DFT results

According to rVV10, Hg2SSe (P4/mmm) (remark: without LO-TO splitting) has a highest zone-center phonon of 189 cm⁻¹.
According to SevenNet-0 (machine-learned potential), CaSnO2S (P4/mmm) (remark: without LO-TO splitting) has a highest zone-center phonon of 650 cm⁻¹.
At the SevenNet-0 (machine-learned potential) level, CuBiC2O6 (R-3) (remark: without LO-TO splitting) shows a highest zone-center phonon of 1340 cm⁻¹.
At the PET-OMat-S (machine-learned potential) level, Ba2PCl (R-3m) (under uniaxial strain of +3% in the [1-100] direction) (remark: without LO-TO splitting) shows a highest zone-center phonon of 213 cm⁻¹.
According to r²SCAN, ScAu2 (I4/mmm) (remark: without LO-TO splitting) has a highest zone-center phonon of 213 cm⁻¹.
Experimentally, WS2 (P63/mmc) has a highest zone-centre phonon of 438.3 cm⁻¹ (powder, 300 K, infrared reflectance). At the GFN1-xTB (tight binding) level, 3R-WS2 (R3m) (remark: without LO-TO splitting) shows a highest zone-center phonon of 445 cm⁻¹.
According to r²SCAN, matlockite-type BaFCl (remark: without LO-TO splitting) has a highest zone-center phonon of 286 cm⁻¹.
According to PET-MAD-S 1.6 (machine-learned potential), SrPd2AsGe (I4mm) (remark: without LO-TO splitting) has a highest zone-center phonon of 194 cm⁻¹.
According to DFT-LDA, ScGaN2 (R-3m) (lattice parameters set to ScAlN2 values) (remark: without LO-TO splitting) has a highest zone-center phonon of 706 cm⁻¹.
At the r²SCAN level, Lu2Si3N4O3 (P-42_1m) (remark: without LO-TO splitting) shows a highest zone-center phonon of 1090 cm⁻¹.
According to GFN1-xTB (tight binding), Al2PAs (P-4m2) ([100], [001] shear strain component = +1.8%) (remark: without LO-TO splitting) has a highest zone-center phonon of 390 cm⁻¹.
At the r²SCAN+rVV10+SOC level, CuAu-I ordered InGaAs2 (P-4m2) (remark: without LO-TO splitting) shows a highest zone-center phonon of 246 cm⁻¹.
As measured, GaSb (F-43m) has a highest zone-centre phonon of 226 cm⁻¹ (by Raman scattering, on a bulk sample). At the GGA-PBE level, wurtzite GaSb (remark: without LO-TO splitting) shows a highest zone-center phonon of 213 cm⁻¹.
As measured, TaS2 (2H, P63/mmc) has a highest zone-centre phonon of 404 cm⁻¹ (single crystal, 300 K, Raman spectroscopy). At the vdW-DF-C09 level, 1T-TaS2 (remark: without LO-TO splitting) shows a highest zone-center phonon of 375 cm⁻¹.
According to MACE-MPA-0 (machine-learned potential), ScGa5Al2O12 (R3) (remark: without LO-TO splitting) has a highest zone-center phonon of 684 cm⁻¹.
At the GGA-PBE level, LiCd (Pm-3m) (remark: without LO-TO splitting) shows a highest zone-center phonon of 279 cm⁻¹.
According to GFN1-xTB (tight binding), fluorite-type CoSi2 ((001) in-plane biaxial strain of -1.6%) (remark: without LO-TO splitting) has a highest zone-center phonon of 350 cm⁻¹.
According to GGA-PBEsol, Si2GeN4 (P21/m) (+1% uniaxial strain along [010]) (remark: without LO-TO splitting) has a highest zone-center phonon of 1004 cm⁻¹.
In experiments on BeTe (F-43m), the highest zone-centre phonon is 461 cm⁻¹ (film, Raman scattering). At the GGA-PBE level, B3 BeTe (remark: without LO-TO splitting) shows a highest zone-center phonon of 457 cm⁻¹.
At the PBE+D3(BJ) level, WMoS2Te2 (P-6m2) (at 2 GPa) (remark: without LO-TO splitting) shows a highest zone-center phonon of 410 cm⁻¹.
At the PET-MAD-S 1.6 (machine-learned potential) level, Pb2NI (R-3m) (remark: without LO-TO splitting) shows a highest zone-center phonon of 327 cm⁻¹.
At the PET-OMAD-S (machine-learned potential) level, IrCu3Al8 (C222) (remark: without LO-TO splitting) shows a highest zone-center phonon of 341 cm⁻¹.
Experimentally, unstrained SiC (3C (zinc blende), F-43m) has a highest zone-centre phonon of 797.5 cm⁻¹ (292 K, FTIR reflectance). At the GGA-PBE level, 2H-SiC (P6_3mc) ((0001) in-plane biaxial strain of -1.5%) (remark: without LO-TO splitting) shows a highest zone-center phonon of 827 cm⁻¹.
At the PW91 level, YSc2N3 (I4/mmm) (remark: without LO-TO splitting) shows a highest zone-center phonon of 577 cm⁻¹.